formula; space group; system; theory; remark; result; measured
Fe₇Co₅Pd₂; P4/mmm; -; mBEEF; doubtful: it includes the strain energy of another functional's geometry; ΔEf -0.21 eV per atom; -
BaS₃; Aea2; (1 0 0) face, 10.3 Å film; TASK; -; computed lowest direct bandgap 1.991 eV; BaS3 (P-421m): optical gap = 2.6 eV (give or take 0.1, at room temperature, from a Tauc plot of transmittance, on a polycrystalline film)
TaNbAsP; Cc; neutral missing Nb atom (site 1 of 2), 32-atom cell; HSE06 hybrid DFT; -; computed gap between the highest occupied and lowest unoccupied levels 0.000 eV; -
Cd₄SnS₄Se; R3m; (112̄0) face, 5.8 Å film; DFT-LDA; -; density of states within about 0.2 eV of the Fermi energy 0.194 states/eV per atom; -
Co₂Pt₂Cu; Imm2; -; GGA-PBEsol; -; average volume per atom 12.7 A^3/atom; -
ordered InP₀.₇₅Sb₀.₂₅; P1; Ge substituting for Sb (site 1 of 2), 1 in 4; r2SCAN meta-GGA; -; computed gap between the highest occupied and lowest unoccupied levels 0.000 eV; -
CaYAsS; R3m; -; TASK; doubtful; electron effective mass m* 0.33 m_0; -
YPtPdIn; P3̄m1; neutral missing Pt atom, 32-atom cell, from the pure elements; SevenNet-l3i5 (machine-learned potential); -; formation enthalpy 1.60 eV; -
MnFe₂Ga; Fm3̄m; (1 1 0) face, 6.0 Å film; MACE-MPA-0 (machine-learned potential); not the ground state; surface energy per unit area 1.93 J m⁻²; -
ordered Hg₀.₅Zn₀.₅S; Pmc2₁; -; Stillinger-Weber (force field); -; average volume per atom 22.3 A^3/atom; -
Y₄InSeS₂; I4̄m2; -; HSE06 hybrid DFT; -; computed band gap Eg 0.00 eV; -
MgTaRh₂; P4/mmm; W substituting for Ta, 1 in 8; rMS-RPBEl; doubtful: it includes the strain energy of another functional's geometry; energy of substitution 0.57 eV; -